r2SCAN meta-GGA predicts that chalcopyrite copper gallium diselenide (space group I-42d, No. 122) has a formation energy of -0.6 eV per atom. As measured, it has a formation enthalpy of -316.6 kJ/mol.
r²SCAN+U gives KMnO2 (space group Pmc2_1) a computed band gap of 2.4 eV.
r²SCAN+rVV10 gives Cd<sub>2</sub>Mn<sub>3</sub>O<sub>8</sub> (space group C2/m, No. 12) a volume of 11 Å³ per atom. As measured, it has a volume of 11.22 Å³/atom (diffraction).
r2SCAN meta-GGA gives Li<sub>2</sub>CdGeSe<sub>4</sub> (space group I-42m, No. 121) an electronic permittivity by r2SCAN of 5.56.
r²SCAN+rVV10 predicts that LiSrF<sub>3</sub> (space group Pm-3m, No. 221) has a volume of 11 Å³ per atom.
r²SCAN+U predicts that manganese dioxide (space group Pbcn, No. 60) has a largest atomic moment of 2.51 μB, a magnetisation of 0.00 T and a lead of parallel spins over the best other order of -13 meV per magnetic atom. As measured, MnO2 (P42/mnm) has an ordered moment of 2.34 μB (for Mn).
r2SCAN meta-GGA predicts that Mn<sub>3</sub>CuP<sub>2</sub> (space group P-4m2, No. 115) has a volume of 15 Å³ per atom.
HSE06 hybrid DFT gives LiCuAl2Se4 (space group I-4) a computed band gap of 3.0 eV.
r2SCAN meta-GGA gives KCoN (space group Pnma, No. 62) a density of 2.69 g/cm³, an energy above competing phases of 181 meV/atom and a cohesive energy of 3.37 eV/atom.
r²SCAN+rVV10 gives TlRhSn<sub>2</sub>S<sub>6</sub> (space group P-31m, No. 162) a density of 4.59 g/cm³, an energy above competing phases of -34 meV/atom and a cohesive energy of 3.95 eV/atom.
r2SCAN meta-GGA gives TaNbReB (space group Amm2, No. 38) (wavelength: 633, thickness: 10) a reflectance at 633 nm of 55 %, a plasmonic quality −ε1/ε2 at 633 nm of 0.00, a lightness L* of 78, a redness a* of 1, a yellowness b* of 1 and a chroma C* of 2.
r²SCAN+U gives manganese cobaltite (space group Fd-3m, No. 227) a formation energy of -1.5 eV per atom.
DFT (PBEsol) predicts that Li7Rh7B4 (space group Cmmm) has a net magnetic moment of 0.0 μB per atom.
r2SCAN meta-GGA predicts that LiTiSbO<sub>5</sub> (space group P-1, No. 2) has a volume of 12 Å³ per atom.
r2SCAN meta-GGA gives MnCuP (space group Pnma) a volume of 13 Å³ per atom.
r2SCAN meta-GGA gives YbLu2O4 (space group Fd-3m) a volume of 15 Å³ per atom.